DFT results

We ran HSE on Hf4O [Pm-3m] (remark: doubtful: it includes the strain energy of another functional's geometry) and found that its heat of formation is -1.04 eV/atom. When KTlCl₄ [I4₁/a, #88] is calculated with PBEsol+D3(BJ), the volume is 28.1 Å^3/atom. When it is measured, the volume is 30.33 Å³/atom (diffraction). When CdTl₄P₄S [R3m, #160] (at 0.5 gigapascals) is calculated with r²SCAN (remark: without LO-TO splitting), the top zone-centre optical mode is 310 cm-1. When Au₂Zn [Cmc2₁, #36] (lattice fixed to that of Au₂Al) is calculated with r²SCAN+SOC, the electronic density of states near the Fermi level (within about 0.2 eV) is 0.315 states/eV per atom.